Simulation summary

## Co7ZnB4 (cobalt zinc boride) (Cmmm)
r2SCAN results
theoretical VBM–CBM gap: 0.00 eV

## Zr2OsPtSb2 (P-4m2)
PBEsol results
theoretical VBM–CBM gap: 0.85 eV

## CaZr2Ge2O6(BO3)2 (R-3)
HSE06 results
theoretical VBM–CBM gap: 6.15 eV

## WSeS (P-6m2)
HSE06+D3 results
theoretical VBM–CBM gap: 1.17 eV
experiment: WSeS (P3m1): optical gap 1.9 eV (film, 1 layer, 0 K, photoluminescence)

## KBi(CO3)2 (P21)
rev-vdW-DF2 results
theoretical VBM–CBM gap: 3.96 eV

## B22P3S4 (P-3m1)
HSE06 results
theoretical VBM–CBM gap: 3.85 eV

## Au3AsS3 (P-43m)
HSE06 results
theoretical VBM–CBM gap: 1.87 eV

## Fe3NiP10S2 (P-1)
PBEsol results
theoretical VBM–CBM gap: 0.00 eV

## YBi2O4Cl (P4/mmm)
DD-r2SCANH with spin-orbit coupling results
theoretical VBM–CBM gap: 2.80 eV
experiment: band gap 2.5 eV (powder, diffuse reflectance)

## 1T-GeTe2 (P-3m1)
r2SCAN+D4 results
theoretical VBM–CBM gap: 0.00 eV
experiment: GeTe2 (cubic): optical gap 0.7 eV (film, annealed at 200 °C, crystallised, some Te-Te bonds, Tauc plot)

## Sc2TiB4O (R-3m)
r2SCAN results
theoretical VBM–CBM gap: 0.00 eV

## CaSn4Te5 (calcium tin telluride) (Imm2)
HSE06 results
theoretical VBM–CBM gap: 0.55 eV